DFT results

We ran HSE06@PBE on MoZrLi2O6 (R-3, No. 148) and found that its theoretical band gap is 3.99 eV.

When Ga2B3N4P (Imm2, No. 44) is calculated with PBEsol, the atomic volume is 9.2 Å3/atom.

We ran MACE-MPA-0 (machine-learned potential) on IrCdSr3O6 (R-3c, No. 167) (biaxial ε∥ = +1.6%, (0001) plane) and found that its atomic volume is 15.1 Å3/atom.

We ran LDA on MgZnSe2 (P63mc) (+1.2% biaxial strain in the (0001) plane) and found that its theoretical band gap is 1.47 eV.

We ran PBEsol on ordered Ge1.5Si1.5N4 (R3, No. 146) (-3.6% (0001) biaxial strain, out-of-plane dimension fixed) and found that its mean in-plane stress σ∥ (positive = tensile) is -22.68 GPa.

We ran PBE on SnGeSiS6 (Cc, No. 9) (biaxial ε∥ = -1%, (001) plane) (remark: doubtful) and found that its directional harmonic mean hole mass ⟨1/mh*⟩⁻¹ is 1.367 m0.

We ran LDA on spinel Co2ZnS4 (+2.4% (110) biaxial strain, out-of-plane dimension fixed) and found that its theoretical minimum direct band gap is 0.468 eV.

When Cs2ClBr (R-3m) is calculated with PBEsol, the atomic volume is 43.8 Å3/atom.

We ran PBEsol on ordered Sn0.5Ge2Si0.5N4 (Pm, No. 6) and found that its a is 8.060 Å, its cell length b is 3.107 Å, its unit cell dimension c is 8.153 Å, its mass density is 5.133 g cm⁻³, its mean nearest-neighbor separation is 1.821 Å and its interaxial angle β in the conventional cell is 119.5 degrees.

We ran PBE on wurtzite ZnS (P63mc) (-3% uniaxial strain along [1-100]) and found that its average electron effective mass is 0.17 m0. In the lab, unstrained ZnS (P63mc) shows an electron mass of 0.28 m_e (experimental value quoted from Madelung's 1992 compilation).

When Ti2ScLuO7 (C2/c, No. 15) is calculated with r2SCAN, the atomic volume is 13.7 Å3/atom.

We ran PBE on a nanosheet of HfSTe (lattice fixed to that of MoSTe) and found that its density of electronic states g(E) within roughly 0.2 eV on either side of the Fermi level is 1.081 states/eV per atom.

When Nb3Ta2Ti3C4 (P3m1, No. 156) is calculated with r2SCAN, the atomic volume is 13.6 Å3/atom.

When HgTiNSb (P3m1) (at 6 GPa) is calculated with r2SCAN (remark: doubtful), the density of electronic states g(E) within roughly 0.2 eV on either side of the Fermi level is 0.092 states/eV per atom.

We ran PBE on Rb5AgSe3 (P-62m) and found that its theoretical band gap is 0.85 eV.

We ran r2SCAN+D3(BJ) on YPaO4 (I41/amd) (+4.5% biaxial strain in the (001) plane, other dimensions held) (remark: without LO-TO splitting) and found that its maximum zone-center phonon frequency (no LO-TO splitting) is 617 1/cm.